DFT results

r2SCAN meta-GGA gives the (11-20) surface of Lu (P63/mmc) (5.2 Å film) an electron work function of 3.04 eV. In experiments on Lu (P63/mmc), the work function is 3.14 eV (thermionic).
r2SCAN meta-GGA gives ZrTiW2N2 (010) (Amm2) (10.6 Å film) (remark: doubtful: the cells may differ in a second way, such as a distortion that only some of them made, so their differences needn't come from the stated change) an electron work function of 4.28 eV.
DFT-LDA predicts that a 2D sheet of TiSSe (P3m1) (1 layer) (remark: doubtful) has an electron work function of 5.60 eV.
DFT (PBEsol) predicts that Pd (111) (11.2 Å film) has an electron work function of 5.37 eV. Experimentally, it has a work function of 5.67 eV ((111) face, from a review of measurements).
DFT (PBE) gives MgPb (10-10) (R-3m) (9.3 Å film) an electron work function of 3.68 eV.
DFT (PBE) predicts that a 2D sheet of NbMoS4 (Cm) (2 layers) has an electron work function of 6.03 eV.
r2SCAN meta-GGA predicts that the (11-20) surface of θ-TaN (P-6m2) (7.3 Å film) has an electron work function of 4.57 eV. In experiments on TaN (phase not stated), the work function is 4.3 eV (film, approximate, gate metal).
DFT (PBEsol) gives Co6Pd (100) (C2/m) (11.8 Å film) an electron work function of 4.44 eV.